DFT results

Compound & Symmetry & System & expt. & Method & Remark & Result \\
\hline
orthorhombic Pb3CGe2 & Imm2 & pressure: 6 GPa & - & GGA-PBEsol & - & volume 24.2 Å3/atom \\
orthorhombic Ca3LaSe4 & Cmmm & uniaxial strain ∥ [010]: -2.25%, transverse dimensions constant & - & vdW-DF-cx & - & calculated band gap 0.00 eV \\
trigonal SrRh2O6 & P-31m & - & - & r2SCAN meta-GGA & doubtful: the average over energy may be far from the value at the Fermi level itself, and can even change the other way & electronic DOS in a window of about ±0.2 eV centered on the Fermi energy 0.486 states/eV per atom \\
KSeO4 & P-1 & - & - & vdW-DF2 & - & calculated minimum direct band gap 3.404 eV \\
cubic Zr4N & Pm-3m & - & - & GGA-PBEsol & - & softest optical mode frequency at q = 0 (negative if unstable) 166.1 cm^-1 \\
cubic MnPt2Ga & Fm-3m & - & - & OFR2 & - & volume 14.5 Å3/atom \\
LiAgAlGaS4 & I-4 & - & - & HSE06 hybrid DFT & - & bulk modulus B 56 GPa \\
rhombohedral In3B2P5 & R-3m & - & - & MACE-MPA-0 (machine-learned potential) & doubtful: it relaxed to a cell whose proportions differ from the given one's by over 8% & volume 21.2 Å3/atom \\
h-WO3 & P6/mmm & shear strain of +3.38% between the [1-100] and [0001] directions & - & r2SCAN meta-GGA & doubtful & orientationally averaged effective hole mass (harmonic average) 1.835 m_e \\
CoPt2NiAl4 & Cmmm & - & - & GGA-PBEsol & - & electronic DOS in a window of about ±0.2 eV centered on the Fermi energy 0.460 states/eV per atom \\
L10 PtFe & P4/mmm & - & ordered moment 2.8 μB (for Fe, by neutron diffraction, on a bulk sample) & r2SCAN meta-GGA & not the ground state & electronic DOS in a window of about ±0.4 eV centered on the Fermi energy 0.878 states/eV per atom; largest local spin magnetic moment μ_spin 3.331 μB \\
Al4BSb5 & I-4m2 & - & - & HSE06 hybrid DFT & - & calculated band gap 0.80 eV \\
tetragonal CdSn4Se5 & I4/m & - & - & rMS-RPBEl & doubtful: the cells may differ in a second way, such as a distortion that only some of them made, so their differences needn't come from the stated change & volume 26.8 Å3/atom \\
triclinic C10H2F4O2Se & P-1 & - & - & rVV10 & - & calculated minimum direct band gap 2.669 eV \\
YTi2S4I & P4/mmm & -1% biaxial strain in the (001) plane & - & LAK & - & calculated band gap 0.00 eV \\
NpRh2Ge2 & I4/mmm & +3% uniaxial strain along [001] & - & r2SCAN meta-GGA & - & electronic DOS in a window of about ±0.2 eV centered on the Fermi energy 0.473 states/eV per atom; spin polarization around the Fermi energy 12.26 %; largest local spin magnetic moment μ_spin 3.987 μB; ΔE vs. the undeformed cell 6.504 meV per atom; uniaxial stress (tension positive) 3.793 GPa \\
Ti3WAlCo & Amm2 & - & - & GGA-PBEsol & - & volume 14.7 Å3/atom \\
orthorhombic Co5PdGe3 & Amm2 & - & - & PBEsol+SOC & - & electronic DOS in a window of about ±0.2 eV centered on the Fermi energy 0.951 states/eV per atom; largest local spin magnetic moment μ_spin 1.087 μB; magnitude of the largest atomic orbital magnetic moment 0.056 μB \\
tetragonal Ni3Al & I4/mmm & - & Ni3Al (Pm-3m): bulk modulus 171 GPa & EAM (force field) & - & bulk modulus B 113 GPa \\
LaSb2O4Cl & P4/mmm & - & - & GGA-PBEsol & - & bulk modulus B 79 GPa \\
rhombohedral CaAl2As2 & R-3m & shear strain of +1.8% between the [1-100] and [11-20] directions & - & r²SCAN-L & - & ΔE vs. the undeformed cell 1.451 meV per atom; tangential stress 0.889 GPa \\
cubic RhSn2 & Fm-3m & - & - & MACE-MPA-0 (machine-learned potential) & - & ΔHf -0.43 eV atom⁻¹ \\
rhombohedral CuTeAsSe & R3m & - & - & mBEEF & - & effective mass of electrons 0.37 m_e \\
beta-Mg2P2O7 & - & - & - & GGA-PBEsol & - & P-site bond length averaged over the 4 nearest neighbours 1.543 Å \\
rhombohedral Nb2Hf2C3 & R3m & using the Cr2Hf2C3 cell parameters & - & r2SCAN meta-GGA & - & calculated band gap 0.00 eV \\
Li3VO4 & I-43m & - & - & HSE06 hybrid DFT & - & bulk modulus B 94 GPa \\
hexagonal TiMo2TaSe8 & P-6m2 & - & - & rev-vdW-DF2 & - & calculated band gap 0.00 eV \\
orthorhombic Cr2HgN & Pmmn & using the Cr2AuN cell parameters & - & r2SCAN meta-GGA & - & electronic DOS in a window of about ±0.2 eV centered on the Fermi energy 0.714 states/eV per atom; spin polarization around the Fermi energy 53.92 %; largest local spin magnetic moment μ_spin 2.583 μB \\
monoclinic Hf5Ti3Ta6 & Pm & using the Hf5Ti3Mo6 cell parameters & - & r2SCAN meta-GGA & - & mean NN distance 2.772 Å; Ta-site bond length averaged over the 14 nearest neighbours 3.047 Å \\
monoclinic B6N5Sb & Cm & - & - & PET-OMAD-S (machine-learned potential) & - & softest optical mode frequency at q = 0 (negative if unstable) -247.9 cm^-1 \\
triclinic C4H8N2O2Se & P-1 & biaxially strained by -0.5% in the (010) plane & - & HSE06+D3 & doubtful: the result may have an error that comes from the set-up or the analysis & ΔE vs. the undeformed cell 0.111 meV per atom \\
orthorhombic ZnIn5 & Cmmm & - & - & r²SCAN+SOC & - & electronic DOS in a window of about ±0.2 eV centered on the Fermi energy 0.418 states/eV per atom \\